formula, space group, system, lab value, theory, remark, result
rhombohedral ordered In0.8Ga0.2N, R-3m, -, "In0.8Ga0.2N (alloy, P63mc): band gap = 0.98 eV (film, 10 K, photoluminescence)", HSE, -, computed smallest direct gap 1.416 eV; shear modulus (Hill average) 100.2 GPa; Young's modulus (Hill average) 257.6 GPa; elastic constant C11 343.9 GPa; elastic constant C12 153.6 GPa; elastic constant C13 99.84 GPa
trigonal In6N3PAs2, P31m, -, -, PET-MAD-S 1.6 (machine-learned potential), -, lowest optical phonon at the zone centre (negative if imaginary) 64.85 cm⁻¹
hcp Ir, P63/mmc, -, "Ir (fcc): Debye temperature = 420 K (approximate); Ir (fcc, Fm-3m): transverse speed of sound = 3050 m/s", GGA-PBEsol, -, transverse speed of sound in a polycrystal 2.679 km/s; elastic Debye temperature 369.1 K
orthorhombic Co2Nb, Immm, -, Co2Nb (Fd-3m): formation enthalpy = -13.7 kcal/mol (298 K), RPA@PBEsol, doubtful: it includes the strain energy of another functional's geometry, formation energy 0.05 eV/atom
rhombohedral Al5Ga2As7, R3m, -, -, DD-RSH-CAM+SOC, -, computed smallest direct gap 2.111 eV
2H-SiC, -, -, "SiC (3C, F-43m): smallest direct gap = 6.0 eV (298 K)", DD-RSH-CAM, -, computed smallest direct gap 5.299 eV
GeSi7C2, R3m, -3% biaxial strain in the (0001) plane, -, PET-MAD-S 1.6 (machine-learned potential), -, "energy relative to the unstrained cell 18.86 meV/atom; mean in-plane stress, positive in tension -6.272 GPa"
monoclinic Zr2HfSr2O8, C2/m, -, -, rVV10, -, hole mass (harmonic mean over directions) 2.264 m_e
SrCaS2, R-3m, -, -, PET-OMAD-S (machine-learned potential), -, shear modulus (Hill average) 35.33 GPa; Young's modulus (Hill average) 87.47 GPa; elastic constant C11 99.05 GPa; elastic constant C12 29.89 GPa; elastic constant C13 37.43 GPa; elastic constant C33 93.06 GPa
ilmenite-type SnMgO3, R-3, -, -, vdW-DF2, -, formation energy -2.34 eV/atom
InAlP2, P3m1, at 2 GPa, "Al0.5In0.5P (alloy, F-43m): smallest direct gap = 2.61 eV (film, 6e+17 carriers per cm³, p-type cladding layer in laser structure, photoreflectance)", WC, -, computed band gap 1.34 eV
hexagonal RbIF2, P6_3/mmc, -, -, PET-MAD-S 1.6 (machine-learned potential), without LO-TO splitting, highest zone-center phonon frequency 482 cm-1
orthorhombic FeRuO3, Amm2, -, -, SevenNet-0 (machine-learned potential), not the ground state; doubtful: it relaxed to a cell whose proportions differ from the given one's by over 8%, lowest optical phonon at the zone centre (negative if imaginary) 107.9 cm⁻¹
orthorhombic MgSbAs, I2_12_12_1, -, -, HSE12s, -, volume 27.2 Å³/atom
rhombohedral CuSiPS, R3m, -, -, PET-OMAD-S (machine-learned potential), without LO-TO splitting, highest zone-center phonon frequency 553 cm-1
rhombohedral Pb3Si5Ge8, R3m, -, -, SG4, -, density of states within about 0.4 eV of the Fermi level 0.175 states/eV per atom
rhombohedral ordered Cd0.2Zn0.8S, R3m, -, -, GGA-PBEsol, -, volume 20.2 Å³/atom
HfTaMo2C4, Cmmm, -, -, SevenNet-l3i5 (machine-learned potential), -, bulk modulus 285 GPa
tetragonal Au2YSi2, I4/mmm, -, -, PBEsol+SOC, -, computed band gap 0.00 eV
rhombohedral ordered Sr2AsBr0.5I0.5, R-3m, -, -, HSE, -, computed band gap 2.21 eV
W2NbMo5, C2/m, -, -, r²SCAN+SOC, -, computed band gap 0.00 eV
rhombohedral ordered Cd0.2Zn0.8Se0.2Te0.8, R3m, biaxially strained by +1.2% in the (10-10) plane, -, r²SCAN+D4, -, "energy relative to the unstrained cell 2.272 meV/atom; mean in-plane stress, positive in tension 1.067 GPa"
tetragonal PtPd5Co2, I4/mmm, -, -, r²SCAN+rVV10, -, volume 14.1 Å³/atom
rhombohedral Al2Ga5SbAs6, R3m, uniaxially strained by +3% along [11-20], -, MACE-MPA-0 (machine-learned potential), without LO-TO splitting, highest zone-center phonon frequency 329 cm-1
chalcopyrite ZnGeAs2, -, uniaxially strained by -3% along [100], unstrained ZnGeAs2 (I-42d): highest zone-centre phonon = 276 cm⁻¹ (room-temperature micro-Raman), GGA-PBEsol, without LO-TO splitting, highest zone-center phonon frequency 271 cm-1
tetragonal In2LiSbS2, I-4m2, cell parameters taken from LiIn2AsS2, -, GAM, doubtful: the gap is so narrow that the bands may be crossed or inverted, computed smallest direct gap 0.125 eV
monoclinic MgSbSe2Br, C2/m, -, -, DFT-LDA, -, computed smallest direct gap 1.544 eV
tetragonal Ni3Y2P4, P-4m2, -, -, r²SCAN, -, density of states within about 0.2 eV of the Fermi level 0.299 states/eV per atom
tetragonal AlAuTa, P4/nmm, -, -, r²SCAN, -, volume 17.1 Å³/atom
AlMn2B2 MAB phase, Cmmm, -, volume = 9.35 Å³/atom (diffraction), r²SCAN, -, volume 8.9 Å³/atom
rhombohedral In2Ga3S2, R-3m, -, -, PET-OMAD-S (machine-learned potential), -, shear modulus (Hill average) 10.09 GPa; Young's modulus (Hill average) 28.58 GPa; elastic constant C11 63.59 GPa; elastic constant C12 56.69 GPa; elastic constant C13 41.56 GPa; elastic constant C33 111.8 GPa
tetragonal Al2MnCr3, P4mm, -, -, DFT-LDA, -, formation energy -0.19 eV/atom